First-principles data

SrSiAsP (I2_12_12_1) by r²SCAN (remark: doubtful) -> electron effective mass 0.40 m_e
zinc-blende AlP (F-43m), +1.2% uniaxial strain along [111] by r²SCAN -> volume 20.7 Å³/atom
kesterite Cu2ZnSnSe4 (I-4), -2% uniaxial strain along [001] by r²SCAN -> energy relative to the unstrained cell 1.295 meV/atom, uniaxial stress, positive in tension -0.882 GPa
CaMgAl2 (Fm-3m) by MS0 -> formation energy -0.04 eV/atom
BeSiP2 (Pna2_1) by GGA-PBEsol -> lowest optical phonon at the zone centre (negative if imaginary) 124.7 cm⁻¹
Ga6Sr5Ba (Cm) by PET-OMAD-S (machine-learned potential) -> volume 34.2 Å³/atom
ordered SnS1.25Se0.75 (Pm) by rVV10 -> bulk modulus 35 GPa
ordered Ge0.5Si0.5C (P-6m2), uniaxial [11-20] strain of +1%, laterally clamped by GFN1-xTB (tight binding) (remark: without LO-TO splitting) -> highest zone-center phonon 858 cm-1
GaMo2C (R3m) by r²SCAN+rVV10 -> calculated band gap 0.00 eV [measured: GaMo2C (P63/mmc): band gap = 0 eV (a metal, no gap)]
weberite-type La3TaO7 (Cmcm), +1% uniaxial strain along [100] by N12 -> calculated smallest direct gap 3.672 eV [measured: unstrained La3TaO7 (orthorhombic weberite, Cmcm): band gap = 4.6 eV]
AuK3Rb2O2Te (Pmm2) by SevenNet-0 (machine-learned potential) -> lowest optical phonon at the zone centre (negative if imaginary) 41.38 cm⁻¹
Bi3AgS6 (P-1), uniaxial [010] strain of +1.6%, laterally clamped by optPBE-vdW (remark: without LO-TO splitting) -> highest zone-center phonon 296 cm-1
α-oxygen (C2/m), at 1.5 gigapascals by HSE06+D3(BJ) (remark: without LO-TO splitting) -> highest zone-center phonon 1739 cm-1
ordered In0.2Ga0.8As0.4P0.6 (R3m) by MACE-MPA-0 (machine-learned potential) -> volume 23.1 Å³/atom
TaHf3As (Pm-3m) by GGA-PBEsol -> volume 22.6 Å³/atom
Sn3S2Se4 (P-3m1) by PBE0 -> calculated smallest direct gap 2.458 eV